Simulation summary

Cd3Hg2SSe4 [R3m, no. 160] (+2% uniaxial deformation along [0001]) was studied in r²SCAN, where its lattice parameter along the a axis equals 4.294 Å, its unit-cell parameter c equals 53.94 Å, its theoretical density equals 6.284 g/cc, its ⟨d_NN⟩ equals 2.639 Å, its shortest center-to-vertex distance in the Se coordination polyhedron equals 2.655 Å and its distance from Se to its farthest first-shell neighbor equals 2.687 Å.
Within PBEsol, Zr3Cr2Cu [Cmmm, no. 65] is found to have a V/N of 16.6 Å³ per atom.
C2GeSi [R3m] (-1% biaxial strain in the (0001) plane) was studied in rev-vdW-DF2, where its V/N equals 11.9 Å³ per atom.
Within r²SCAN, Mg4Au3Ge [R-3m, no. 166] is found to have a V/N of 17.7 Å³ per atom.
CoCuAs [F-43m] was studied in RPA@PBEsol (remark: doubtful: it includes the strain energy of another functional's geometry), where its ΔE_f equals 0.08 eV/atom.
CsScMnI6 [P312, no. 149] (+1.5% (0001) biaxial strain) was studied in B1WC, where its calculated electronic band gap equals 3.09 eV.
Within TASK, Si2H7NS [Cc] (-0.75% biaxial strain in the (001) plane) (remark: doubtful: the cells may differ in a second way, such as a distortion that only some of them made, so their differences needn't come from the stated change) is found to have an orientationally averaged effective hole mass (harmonic average) of 1.548 mₑ.
In the lab, LaBr3 (P63/m) shows a formation enthalpy of -907.3 kJ/mol, or -2.351 eV/atom (powder, 298.15 K, solution calorimetry in HCl). Within r²SCAN, LaBr3 (lanthanum(III) bromide) [P63/mmc, no. 194] is found to have a ΔE_f of -2.25 eV/atom.